First-principles data

Crystal; Space group; Case; Method; Remark; Result; experiment
MnZn4; Im-3m; -; PW91; not the ground state; largest atomic spin magnetic moment 2.676 μ_B; -
orthorhombic Co₂K₂RbO₄; F222; -; r2SCAN meta-GGA; -; largest atomic spin magnetic moment 2.750 μ_B; -
Rb2Co4O7; C2/m; -; r2SCAN meta-GGA; -; largest atomic spin magnetic moment 2.780 μ_B; -
monoclinic VLi₅Si₂O₈; C2; -; PBE+U; -; largest atomic spin magnetic moment 1.880 μ_B; -
orthorhombic NbHf₂TiO₈; Cmmm; +2.4% biaxial strain in the (001) plane, other dimensions held; GGA-PBEsol; -; "largest atomic spin magnetic moment 0.515 μ_B; strain energy 18.04 meV/atom; average of the two in-plane principal stresses (tension taken as positive) 10.13 GPa"; -
tetragonal Mn₃Pb₂YO₈; P4/mmm; -; PBE+U; -; largest atomic spin magnetic moment 4.110 μ_B; -
InCrO3; R3c; -2% biaxial strain in the (10-10) plane; vdW-DF2; -; largest atomic spin magnetic moment 2.790 μ_B; unstrained InCrO3 (Pnma): ordered moment = 2.5 μB (for Cr, 1.5 K, neutron powder diffraction)
cubic Al₇Ga₆Mn₄Ge₄; F4̄3m; -; GGA-PBE; -; largest atomic spin magnetic moment 0.450 μ_B; -